First-principles data

Formula	Symmetry	System	experiment	Method	Remark	Result
ordered Al0.5Ga0.5P0.75As0.25	No. 6	pressurized to 0.5 GPa	-	DFT (PBEsol)	doubtful	conduction-band effective mass 0.30 m₀
rock-salt silver chloride	No. 225	-	volume 21.33 Å³/atom (diffraction)	DFT (PBE)	-	volume per atom 22.0 Å3/atom
Sb2Se3	Pnma	+1.5% biaxial strain in the (100) plane, other dimensions held	-	PBE+D3(BJ)	-	E(ε) − E(0) 3.340 meV per atom; avg. in-plane stress (+ = tension) 1.351 GPa
LaLuO3	P3m1	-	-	DFT (PBEsol)	-	conduction-band effective mass 1.11 m₀
CsTiBr3	No. 194	+3% biaxial strain parallel to (0001), zero out-of-plane strain	-	DFT (PBEsol)	-	N(E) within ~0.2 eV of E_F 0.553 states/eV per atom; degree of spin polarisation around E_F 78.42 %; E(ε) − E(0) 4.805 meV per atom; avg. in-plane stress (+ = tension) 0.870 GPa
olivine LiFeAsO4	Pnma	-	-	DFT (PBEsol)	-	volume per atom 11.0 Å3/atom
antifluorite magnesium stannide	No. 225	pressurized to 0.5 GPa	-	MACE-MPA-0 (machine-learned potential)	-	softest optical mode frequency at q = 0 (negative if unstable) 193.8 cm-1
zinc-blende cadmium sulfide	No. 216	+1.5% biaxial strain parallel to (111), zero out-of-plane strain	-	DFT (PBE)	-	E(ε) − E(0) 4.406 meV per atom; avg. in-plane stress (+ = tension) 1.747 GPa
WMoC	No. 119	uniaxial strain ε = -1.6% along [110]	-	DFT (PBEsol)	-	a-axis length 4.252 Å; c lattice constant 8.017 Å; density 13.38 g cm⁻³; mean nearest-neighbor separation 2.074 Å; minimum first-shell distance around W 2.057 Å; first-shell W bond distance (max.) 2.126 Å
ordered Hg0.125Zn0.875S0.75Te0.25	No. 156	-	-	SevenNet-0 (machine-learned potential)	-	elastic modulus C44 16.60 GPa; Poisson's ratio from the Hill-averaged bulk and shear moduli 0.351; speed of sound (longitudinal, polycrystalline) 4.131 km s⁻¹; polycrystalline shear wave velocity 1.981 km s⁻¹; Debye temperature from elastic constants 232.3 K
ordered ZnTe0.5Se0.5	No. 156	-	ZnTe0.5Se0.5 (alloy, F-43m): band gap 2.3 eV	HSE06 hybrid DFT	-	computed E_g^dir 1.512 eV
lanthanum hexaboride (LaB6)	No. 221	fixed YB6 cell	-	WC	-	N(E) within ~0.2 eV of E_F 0.123 states/eV per atom
ruthenium diselenide (RuSe2)	No. 205	pressurized to 6 GPa	RuSe2 (pyrite, Pa-3) at ambient pressure: optical gap 1.0 eV (polycrystal)	HSEsol	-	computed electronic band gap 1.19 eV
cubic BaZrO3	Pm-3m	at 1.5 GPa	BaZrO3 (cubic perovskite, Pm-3m) at ambient pressure: smallest direct gap 4.86 eV (UV-visible transmittance)	HSE03	-	computed E_g^dir 4.726 eV
SrSiCS	-	2D form	-	DFT (PBEsol)	doubtful	vacuum work function 4.99 eV
CrTaC2	P4/mmm	-	-	DFT (PBE)	-	N(E) within ~0.2 eV of E_F 0.425 states/eV per atom; ⟨v_F⟩ 3.716 10⁵ m/s; degree of spin polarisation around E_F 43.53 %; maximum spin magnetic moment on a single atom 2.444 μB